Calculated properties

orthorhombic BiFeO3 (Ima2) by r²SCAN+U → largest local moment 3.89 μ_B, saturation magnetic polarisation J_s 0.00 T, energy gain of the FM state over the most stable alternative spin configuration -208 meV per magnetic atom [experimental value: BiFeO3 (R3c): saturation magnetisation 0.03213 T (298 K, weak ferromagnetism of thin film, fields up to 10 kOe, VSM); BiFeO3 (rhombohedrally distorted perovskite, R3c): ordered moment 4.11 μB (single crystal, for Fe)]
cubic LiGdSn (F-43m) by DFT (PBE) → largest local moment 6.96 μ_B, saturation magnetic polarisation J_s 0.00 T, spin polarization ratio at the Fermi energy (absolute value) 0.0 %, energy gain of the FM state over the most stable alternative spin configuration -3 meV per magnetic atom
monoclinic KCuMnF6 (C2/c) by DFT (PBEsol) → largest local moment 2.90 μ_B, saturation magnetic polarisation J_s 0.25 T, spin polarization ratio at the Fermi energy (absolute value) 100 %, energy gain of the FM state over the most stable alternative spin configuration -21 meV per magnetic atom
monoclinic CaMn4O8 (Cm) by r²SCAN+U → largest local moment 4.15 μ_B, saturation magnetic polarisation J_s 1.13 T, energy gain of the FM state over the most stable alternative spin configuration 3 meV per magnetic atom
CoMnPN3 (Cm) by r²SCAN+rVV10 → largest local moment 3.68 μ_B, saturation magnetic polarisation J_s 0.00 T
orthorhombic CoBrF (I2_12_12_1) by r²SCAN+U → largest local moment 2.49 μ_B, saturation magnetic polarisation J_s 0.00 T, energy gain of the FM state over the most stable alternative spin configuration -16 meV per magnetic atom
CuMnTeO6 (C2) by r²SCAN+U → largest local moment 2.56 μ_B, saturation magnetic polarisation J_s 0.24 T, energy gain of the FM state over the most stable alternative spin configuration -17 meV per magnetic atom
tetragonal K2CoPdF6 (P4/mbm) by r²SCAN+U → largest local moment 2.60 μ_B, saturation magnetic polarisation J_s 0.00 T, energy gain of the FM state over the most stable alternative spin configuration -148 meV per magnetic atom
triclinic CrRuF7 (P-1) by r²SCAN+U (remark: the magnetic order is undecided) → largest local moment 2.23 μ_B, saturation magnetic polarisation J_s 0.11 T, energy gain of the FM state over the most stable alternative spin configuration -21 meV per magnetic atom
tetragonal Fe4NiP (P4/mcc) by r2SCAN meta-GGA → largest local moment 2.72 μ_B, saturation magnetic polarisation J_s 1.85 T, spin polarization ratio at the Fermi energy (absolute value) 56 %, energy gain of the FM state over the most stable alternative spin configuration 118 meV per magnetic atom
orthorhombic LiMgVF7 (C222_1) by r²SCAN+U (remark: the magnetic order is undecided) → largest local moment 0.78 μ_B, saturation magnetic polarisation J_s 0.00 T, energy gain of the FM state over the most stable alternative spin configuration 0.0 meV per magnetic atom
theophrastite (Ni(OH)2) by r²SCAN+rVV10 → largest local moment 1.68 μ_B, saturation magnetic polarisation J_s 0.00 T, energy gain of the FM state over the most stable alternative spin configuration -2.3 meV per magnetic atom [experimental value: ordered moment 2 μB (beta, brucite type, powder, for Ni, neutron diffraction)]
monoclinic Ra2TiReO6 (C2) by r²SCAN+U → largest local moment 1.18 μ_B, saturation magnetic polarisation J_s 0.00 T, energy gain of the FM state over the most stable alternative spin configuration -406 meV per magnetic atom
cubic Rh2FeGa (Fm-3m) by r2SCAN meta-GGA → largest local moment 3.42 μ_B, saturation magnetic polarisation J_s 0.97 T, spin polarization ratio at the Fermi energy (absolute value) 76 %, energy gain of the FM state over the most stable alternative spin configuration 115 meV per magnetic atom
orthorhombic Cr3O4 (Immm) by r²SCAN+U → largest local moment 2.69 μ_B, saturation magnetic polarisation J_s 0.00 T, spin polarization ratio at the Fermi energy (absolute value) 0.0 %, energy gain of the FM state over the most stable alternative spin configuration -40.6 meV per magnetic atom
trigonal LiCuCr2O4 (P-3m1) by r²SCAN+U → largest local moment 2.41 μ_B, saturation magnetic polarisation J_s 0.00 T, energy gain of the FM state over the most stable alternative spin configuration -25 meV per magnetic atom